r2SCAN+rVV10 gives Ba15TiP48 (P1) (remark: the magnetic order is undecided) a maximum atomic magnetic moment μ<sub>max</sub> of 1.33 Bohr magnetons, a J<sub>s</sub> of 0.01 T and a min(E<sub>non</sub>-FM) − E<sub>FM</sub> of 0.0 meV per magnetic atom.
r2SCAN meta-GGA predicts that ordered InTe<sub>0.5</sub>Se<sub>0.5</sub> (R3m) has an E<sub>form</sub> of -0.56 eV atom⁻¹.
r2SCAN meta-GGA gives V<sub>Cd</sub> (q = 0) in Ba<sub>3</sub>PdCd<sub>3</sub> (C2/m) (Cd-rich chemical potentials) a formation enthalpy of 0.78 eV.
HSE06 hybrid DFT gives Mg4Mo2O9 (C2/c) (remark: the magnetic order is undecided) a maximum atomic magnetic moment μ<sub>max</sub> of 0.46 Bohr magnetons, a J<sub>s</sub> of 0.15 T and a min(E<sub>non</sub>-FM) − E<sub>FM</sub> of 0.0 meV per magnetic atom.
HSE06 hybrid DFT predicts that V<sub>O</sub> (q = 0) in MgScAlO<sub>4</sub> (R3m) (O-rich chemical potentials) has a formation enthalpy of 6.50 eV.
r2SCAN meta-GGA gives Bi<sub>7</sub>SnRu<sub>16</sub>O<sub>48</sub> (Cm) a V/N of 12.5 A^3/atom.
r2SCAN meta-GGA predicts that Ca<sub>2</sub>PN<sub>3</sub> (Cmc2<sub>1</sub>) has a V/N of 13.8 A^3/atom.
r2SCAN meta-GGA predicts that the (01-18) face of Sr<sub>5</sub>ZrTi<sub>4</sub>O<sub>15</sub> (R-3m) has a surface energy per unit area of 1.19 J/m².
HSE06 hybrid DFT predicts that BaSn<sub>2</sub>O<sub>5</sub> (Cmce) has a minimum direct CB1–CB2 splitting near the CBM (HSE06, up to 5 eV) of 0.75 eV.
r2SCAN+U predicts that Ba<sub>8</sub>LaCr<sub>7</sub>F<sub>40</sub> (P1) has a G of 23 GPa and an elastic modulus of 59 GPa.
the study of a defect (r2SCAN, against HSE06's band edges, with one trapped carrier's self-interaction removed) gives Mg on Ga's site in CaGa2S4 (P21/c) a defect formation energy at mid-gap under the most favorable growth conditions of 0.30 eV.
Experiment gives Ba2ZnO3 (C2/c) a volume of 17.36 Å³/atom (diffraction). r2SCAN meta-GGA predicts that Ba<sub>2</sub>ZnO<sub>3</sub> (Pnma) has a V/N of 17.2 A^3/atom.
HSE06, as a correction to r2SCAN+rVV10 predicts that the (0001) face of skippenite (Bi<sub>2</sub>TeSe<sub>2</sub>) has an ionisation potential at the HSE06 level of 5.63 eV and an EA (HSE06, most stable surface) of 4.59 eV.
MS2 predicts that LaMg<sub>5</sub>Pd<sub>2</sub> (Immm) has an E<sub>form</sub> of -0.41 eV atom⁻¹.
r2SCAN meta-GGA gives AcHf<sub>2</sub>N<sub>3</sub> (P6<sub>3</sub>/mmc) a net magnetic moment μ of 0.00 μ_B/atom.
r2SCAN meta-GGA predicts that Rh<sub>2</sub>Ta<sub>9</sub>S<sub>6</sub> (P-62m) has an E<sub>form</sub> of -0.83 eV atom⁻¹.
r2SCAN+rVV10 gives PbZnF<sub>6</sub> (R-3) a bulk modulus B of 37 GPa.
DFT (PBEsol) predicts that the (110) face of V<sub>6</sub>Si<sub>5</sub> (Ibam) has a work function φ of 4.87 eV.
r2SCAN meta-GGA gives ordered SrTe<sub>0.5</sub>S<sub>0.5</sub> (R-3m) a V/N of 32.4 A^3/atom.
the RPA on formation and cohesion (on r2SCAN's orbitals) predicts that BaBe<sub>2</sub>N<sub>2</sub> (I4/mcm) has a random-phase-approximation (RPA) formation energy of -1.13 eV atom⁻¹ and an E<sub>coh</sub> (RPA) of 4.67 eV atom⁻¹.
r2SCAN+rVV10 gives PaGe3 (Pm-3m) an E<sub>form</sub> of -0.44 eV atom⁻¹.
r2SCAN+U (on a learned potential's structures, which DFT didn't relax again where its forces were small, with any size correction from that potential's own relaxations) predicts that La<sub>2</sub>Ni<sub>2</sub>O<sub>5</sub> (C2/c) (remark: here with no correction for the supercell's size) has an E<sub>m</sub>(V_O) along the lowest-barrier path of 1.13 eV.
r2SCAN+rVV10 gives the (20-1) face of RuGa<sub>15</sub>Ge<sub>4</sub>Sb<sub>8</sub>Te<sub>4</sub> (Cm) a surface energy per unit area of 0.68 J/m².
In the lab, NaInSe2 (R-3m) shows a volume of 23.79 Å³/atom (diffraction). r2SCAN meta-GGA predicts that NaInSe<sub>2</sub> (R-3m) has a V/N of 24.0 A^3/atom.